According to DFT-PBE, Ba2RuSnO6 in Fm-3m has a largest local magnetic moment (spin contribution) of 1.482 Bohr magnetons.
According to LAK, CrF3 in #167 has a largest local magnetic moment (spin contribution) of 2.851 Bohr magnetons. In experiments on it, the ordered moment is 3 μB (rhombohedral VF3 type, for Cr, neutron diffraction).
At the DFT (r2SCAN) level, a two-dimensional (2D) nanosheet of Cr2ICl5 shows a largest local magnetic moment (spin contribution) of 2.819 Bohr magnetons.
According to hybrid DFT (HSE06), Na4CuPdF8 in #2 has a largest local magnetic moment (spin contribution) of 0.808 Bohr magnetons.
At the DFT (LDA) level, a two-dimensional (2D) nanosheet of CrBr2 in #12 (N = 2 layers) (remark: not the ground state) shows a largest local magnetic moment (spin contribution) of 3.907 Bohr magnetons.
According to DFT-PBE, ilmenite-type MnNiO3 (remark: not the ground state) has a largest local magnetic moment (spin contribution) of 2.901 Bohr magnetons. As measured, MnNiO3 (R-3) has an ordered moment of 2.2 μB (for Mn, neutron diffraction).
At the DFT-PBEsol level, Si12ON15 in #1 shows a largest local magnetic moment (spin contribution) of 0.258 Bohr magnetons.
At the TPSS level, FeBr3 in R-3 shows a largest local magnetic moment (spin contribution) of 3.704 Bohr magnetons. Measurements on FeBr3 (R-3) find an ordered moment of 4.9 μB (single crystal, for Fe, 4.8 K, single-crystal neutron diffraction).
According to rev-vdW-DF2, a two-dimensional (2D) nanosheet of TiCrCl6 in #146 (N = 2 layers) has a largest local magnetic moment (spin contribution) of 2.992 Bohr magnetons.
According to DFT (r2SCAN), CuCrS2 in #160 (+3% biaxial strain in the (0001) plane) has a largest local magnetic moment (spin contribution) of 2.817 Bohr magnetons. Experimentally, unstrained CuCrS2 (R3m) has an ordered moment of 2.37 μB (for Cr, by neutron diffraction).
At the hybrid DFT (HSE06) level, SrNiO2 in #63 shows a largest local magnetic moment (spin contribution) of 0.001 Bohr magnetons.
According to HSE03, Zr2SnMoTe8 in P2/m (remark: not the ground state) has a largest local magnetic moment (spin contribution) of 1.552 Bohr magnetons.